Simulation summary

crystal; symmetry; system; functional; result; measured
CdPtF6; R-3; -; PBEsol; "density 6.314 g/cm³; mean distance to the nearest neighbour 1.980 Å; lattice constant a 5.133 Å; lattice constant c 14.58 Å; mean distance from the Pt site to its 6 nearest neighbours 1.944 Å"; density = 6.28 g/cm³ (LiSbF6 type, powder), a = 5.118, c = 14.623 Å (diffraction)
CaMg7Ge4; P-43m; -; PBEsol; "density 3.085 g/cm³; mean distance to the nearest neighbour 2.779 Å; lattice constant a 6.460 Å; mean distance from Mg to its 4 nearest neighbours 2.790 Å; mean distance from Ca to its 4 nearest neighbours 2.852 Å"; -
ZrWAlC; P63mc; -; PBEsol; "density 8.878 g/cm³; mean distance to the nearest neighbour 2.321 Å; lattice constant a 3.115 Å; lattice constant c 13.98 Å; mean distance from the Zr site to its 3 nearest neighbours 2.247 Å"; -
ordered Mo0.5W0.5C; Pmm2; superlattice period 1 + 1; PBEsol; "density 12.34 g/cm³; mean distance to the nearest neighbour 2.183 Å; lattice constant a 2.818 Å; lattice constant b 2.896 Å; lattice constant c 5.013 Å; mean distance from W to its 6 nearest neighbours 2.183 Å"; -
LuCu2Si2; I4/mmm; -; PBEsol; "density 8.055 g/cm³; mean distance to the nearest neighbour 2.451 Å; lattice constant a 3.861 Å; lattice constant c 9.908 Å; mean distance from the Lu site to its 16 nearest neighbours 3.052 Å"; a = 3.907, c = 9.995 Å (ThCr2Si2 type, powder, 300 K, X-ray diffraction)
B19 TiPt; Pmma; -; PBEsol; "density 13.34 g/cm³; mean distance to the nearest neighbour 2.725 Å; lattice constant a 4.572 Å; lattice constant b 2.742 Å; lattice constant c 4.822 Å; mean distance from the Ti site to its 12 nearest neighbours 2.785 Å"; a = 4.592, b = 2.761, c = 4.838 Å (powder, on the paper's own axes)
cubic TaC; -; +0.5% (001) biaxial strain; PBEsol; "density 14.52 g/cm³; mean distance to the nearest neighbour 2.217 Å; shortest distance from Ta to its first shell of neighbours 2.217 Å; longest distance from Ta to its first shell of neighbours 2.231 Å; strain normal to the (001) plane -0.126 %"; unstrained TaC (Fm-3m): density = 14.7 g/cm³ (ceramic, bulk density)
ordered Cs0.75Rb0.25Cl; Pm-3m; -; PBEsol; "density 3.265 g/cm³; mean distance to the nearest neighbour 3.414 Å; lattice constant a 6.828 Å; mean distance from Rb to its 6 nearest neighbours 3.414 Å; mean distance from Cs to its 6 nearest neighbours 3.414 Å"; -